DFT results

- NaBiSn2O6 (P4mm, #99): PBE calculated smallest direct gap 1.652 eV
- α-selenium monobromide, 2 GPa: HSE06@PBE calculated smallest direct gap 2.004 eV
- copper(I) iodide (P4/nmm, #129), uniaxial [110] strain of +2%, laterally clamped: PBE0 calculated smallest direct gap 3.475 eV [experiment: unstrained CuI (zincblende, F-43m): band gap 3.1 eV]
- ordered GeS0.25Te0.75 (Pm, #6), (001) biaxial strain, ε = +1.5%: LDA (remark: doubtful: the k-points may have missed a band edge, or a crossing of bands) calculated smallest direct gap 0.529 eV
- TiSi2O6 (C222, #21), uniaxial strain ε = +1% along [100]: PBE calculated smallest direct gap 4.309 eV
- NaLiTa2O6 (R3, #146), uniaxial strain ε = -1.5% along [11-20]: HSE06@PBE calculated smallest direct gap 5.204 eV
- aluminum phosphide (P63mc, #186), keeping the AlAs lattice: HSE06 calculated smallest direct gap 2.885 eV [experiment: unstrained AlP (F-43m): smallest direct gap 3.62 eV]
- MoSeTe (P-6m2, #187), (0001) biaxial strain, ε = -2.4%: HSE03 calculated smallest direct gap 1.091 eV
- Sr3HfTi2O9 (P4/mmm, #123): PBE0 calculated smallest direct gap 4.320 eV
- Ge3Si3N8 (Pm): HSE06@PBE calculated smallest direct gap 4.678 eV
- vacancy-ordered double perovskite Cs2PdCl6 (Fm-3m): revPBE calculated smallest direct gap 1.509 eV
- half-Heusler YNiBi (F-43m, #216): HSE06 calculated smallest direct gap 1.455 eV
- HfO2 (Pca21), +1% uniaxial strain along [100]: PBE calculated smallest direct gap 4.570 eV [experiment: unstrained HfO2 (phase not stated): smallest direct gap 5.9 eV]
- ordered Ge0.75Si0.25 (R3m, #160): GW (G₀W₀@PBE) calculated smallest direct gap 1.028 eV
- In2Ga2SSe3 (P3m1, #156), uniaxial strain ε = -3% along [11-20]: PBEsol+D3 calculated smallest direct gap 0.579 eV
- Ge2N2O (Cmc21, #36), uniaxial strain ε = -0.5% along [001]: LDA+SOC calculated smallest direct gap 2.997 eV
- GaAl2N3 (Pm, #6), uniaxial strain ε = +1% along [010]: GLLB-SC calculated smallest direct gap 4.754 eV [experiment: GaAl2N3 (alloy, P63mc): band gap 4.87 eV (film, optical transmittance and reflectance)]
- ScLuO3 (R-3c, #167): HSE06+D3(BJ) calculated smallest direct gap 4.751 eV
- platinum ditelluride, 2D slab: PW91 calculated smallest direct gap 1.103 eV
- YInGa2Al2P6 (Cm, #8), (010) biaxial strain, ε = -1.6%: HSE06@PBE calculated smallest direct gap 2.018 eV
- ScSbTe3 (C2/m, #12): PBE+D3(BJ) (remark: doubtful: the gap is so narrow that the bands may be crossed or inverted) calculated smallest direct gap 0.402 eV
- ordered InTe0.5Se0.5, 2D slab, +2% in-plane biaxial strain: HSE06@PBE calculated smallest direct gap 1.558 eV
- lead(II) oxide, 2D slab, +1% in-plane biaxial strain: TPSS calculated smallest direct gap 2.595 eV
- Zn2GaAl3O8 (Cm), +1% uniaxial strain along [010]: LDA calculated smallest direct gap 2.248 eV